DFT results

* Zr2Ta3Al (R-3c): anisotropic Eliashberg theory in r2SCAN T_c (anisotropic Eliashberg, r2SCAN) 5.6 K
* Na2PdZnH6 (Fm-3m): anisotropic Eliashberg theory in r2SCAN T_c (anisotropic Eliashberg, r2SCAN) 7.7 K
* Zr2Ga3 (Fdd2): anisotropic Eliashberg theory in r2SCAN T_c (anisotropic Eliashberg, r2SCAN) 0.1 K
* MoAlB MAB phase: anisotropic Eliashberg theory in r2SCAN T_c (anisotropic Eliashberg, r2SCAN) 0.0 K
* MoRh2Zn (P4/mmm): anisotropic Eliashberg theory in r2SCAN T_c (anisotropic Eliashberg, r2SCAN) 3.4 K
* La2TlH2 (I4/mmm): anisotropic Eliashberg theory in r2SCAN T_c (anisotropic Eliashberg, r2SCAN) 0.5 K
* Pd2AgH2 (I4/mmm): anisotropic Eliashberg theory in r2SCAN T_c (anisotropic Eliashberg, r2SCAN) 35.6 K
* Sr2Rh2Ir3B4 (F222): anisotropic Eliashberg theory in r2SCAN T_c (anisotropic Eliashberg, r2SCAN) 12.2 K
* Zr5NiSb3 (P63/mcm): anisotropic Eliashberg theory in r2SCAN T_c (anisotropic Eliashberg, r2SCAN) 0.9 K
* Ag5Ge (R32): anisotropic Eliashberg theory in r2SCAN T_c (anisotropic Eliashberg, r2SCAN) 1.3 K
* AgTe2 (Pa-3): anisotropic Eliashberg theory in r2SCAN T_c (anisotropic Eliashberg, r2SCAN) 2.8 K
* RaSr4 (I4/m): anisotropic Eliashberg theory in r2SCAN T_c (anisotropic Eliashberg, r2SCAN) 0.0 K
* LaSi2 (P6/mmm): anisotropic Eliashberg theory in r2SCAN T_c (anisotropic Eliashberg, r2SCAN) 12.9 K [measured: LaSi2 (I41/amd): superconducting temperature 2.3 K (from the heat capacity)]
* SnAs (I4mm): anisotropic Eliashberg theory in r2SCAN T_c (anisotropic Eliashberg, r2SCAN) 0.2 K [measured: SnAs (NaCl structure, Fm-3m): superconducting temperature 3.5 K]
* TiNb8Ga (R3m): anisotropic Eliashberg theory in r2SCAN T_c (anisotropic Eliashberg, r2SCAN) 10.5 K
* Lu2RhIr (Fm-3m): anisotropic Eliashberg theory in r2SCAN T_c (anisotropic Eliashberg, r2SCAN) 0.0 K